GePb2O6 in C222 / optB88-vdW (remark: doubtful: it includes the strain energy of another functional's geometry) / formation energy -0.87 eV per atom
PtRu3 in Pmm2, #25 / PBEsol / volume 13.7 Å³ per atom
HgTiO3 in R-3c, -1% uniaxial strain along [1-100] / PBEsol / mean transverse strain 0.356 %
Nb2O5 (niobium(V) oxide) in Pmmn, #59, biaxially strained by -1% in the (010) plane / PET-OMat-S (machine-learned potential) / volume 14.5 Å³ per atom; vs observed: unstrained Nb2O5 (C2/c): volume 11.91 Å³/atom (diffraction)
RuSe2 (ruthenium diselenide) in Pnnm, #58, in the FeSe2 lattice / PBE / lowest optical phonon at the zone centre (negative if imaginary) 126.6 cm⁻¹
LuScF6 in P-3m1 / PBE (remark: doubtful) / hole mass (harmonic mean over directions) 3.008 m_e
Co3Fe4Mn in Pm, #6 / r2SCAN / density of states within about 0.2 eV of the Fermi level 0.396 states/eV per atom / spin polarisation near the Fermi level -26.68 % / largest spin moment on one atom 3.073 μB
Ga6P2AsSb3 in Pm, #6, biaxially strained by -1.6% in the (001) plane / PBEsol / energy relative to the unstrained cell 5.787 meV/atom / mean in-plane stress, positive in tension -2.340 GPa
ScInN2 in R3m, #160 / PBEsol / theoretical smallest direct gap 1.333 eV
1T-platinum diselenide in P-3m1, #164, biaxially strained by +2.4% in the (0001) plane / PBE+D3(BJ) / strain normal to the (0001) plane -3.064 %
WMo3S8 in Pmm2, +2% biaxial strain in the (010) plane, other dimensions held / r²SCAN+D3(BJ) / energy relative to the unstrained cell 12.26 meV/atom / mean in-plane stress, positive in tension 5.534 GPa
SnO in Cmc21 / SevenNet-0 (machine-learned potential) (remark: doubtful: it includes the strain energy of another functional's geometry) / formation energy -1.20 eV per atom; vs observed: SnO (P4/nmm): formation enthalpy -68.4 kcal/mol (single crystal, 298 K)
AlZnScO4 in R3m, #160, biaxially strained by +2% in the (0001) plane / HSE06 / theoretical smallest direct gap 5.067 eV
Sn4ZrGe3 in P3m1 / SevenNet-l3i5 (machine-learned potential) / bulk modulus 55 GPa
Mo2V2Ge3Si5 in Amm2, #38 / r2SCAN / volume 13.7 Å³ per atom
MoSiC2 in P6_3mc, #186 / LDA (remark: doubtful: it includes the strain energy of another functional's geometry) / formation energy 0.29 eV per atom
Ge3C in P-3m1, #164 / PBEsol / lowest optical phonon at the zone centre (negative if imaginary) 50.08 cm⁻¹
NbTaAl2Pb4O12 in I4/mmm, #139 / MACE-MPA-0 (machine-learned potential) / elastic constant C44 101.7 GPa
PbSnSSe, sheet, ε_biax = +1.5% in plane / HSE06@PBE / theoretical smallest direct gap 1.845 eV
ZrSe2 (zirconium diselenide) in P-3m1, #164, -4.5% uniaxial strain parallel to [11-20] / CHGNet 0.3.0+D3(BJ) (machine-learned potential) / energy relative to the unstrained cell 4.742 meV/atom / uniaxial stress, positive in tension -1.335 GPa
chalcopyrite SnCdSb2, biaxially strained by -0.75% in the (001) plane / PBEsol / volume 33.7 Å³ per atom
GaMnKF6 in Imma, #74 / PBE+U / largest spin moment on one atom 4.670 μB
MgGeSn2N4 in C2, #5 / LDA / theoretical smallest direct gap 0.875 eV
Se (selenium) in P3_121, #152, biaxially strained by +2.4% in the (0001) plane / PBE+D3(BJ) / volume 25.1 Å³ per atom; vs observed: unstrained Se (P3121): volume 27.26 Å³/atom (diffraction)